Compound, Space group, Case, Functional, Result, observed
AgCu₂, "Fd3̄m, cubic", at the lattice parameters of Cu₂In, PBEsol, resistivity at 300 K 6.8 μΩ cm, -
Mg3Zn4O7, R3m, -, PBEsol, bulk modulus 133 GPa, -
AlCu, "Pm3̄m, cubic", "ε_biax = +2.4% in the (001) plane, all other strains zero", HSE06, calculated band gap 0.00 eV, "unstrained AlCu (C2/m): band gap 0 eV (metallic, no gap)"
BaYF5, P4/mmm, -2.25% biaxial strain in the (001) plane, PBEsol, lowest optical phonon at the zone centre (negative if imaginary) 89.88 cm⁻¹; mean electronic relative permittivity 2.751; long-wavelength refractive index (mean over directions) 1.659; birefringence (extraordinary less ordinary index) -0.021, -
TiMo6, R-3m, -, PET-OMat-S (machine-learned potential), formation energy -0.10 eV per atom, -
Ra2SO, Imm2, -, HISS, hole mass (harmonic mean over directions) 0.963 m_e; energy of mixing from RaO and RaS in the P63/mmc structure 102.0 meV/atom, -
Ruddlesden-Popper Ba2SnO4, I4/mmm, +1.6% biaxial strain in the (001) plane, rigid-ion Morse (force field), volume 16.7 Å³ per atom, unstrained Ba2SnO4 (I4/mmm): volume 16.17 Å³/atom (diffraction)
Ag8Al, I4/mmm, +3% biaxial strain in the (110) plane, SevenNet-l3i5 (machine-learned potential), lowest optical phonon at the zone centre (negative if imaginary) 62.81 cm⁻¹, -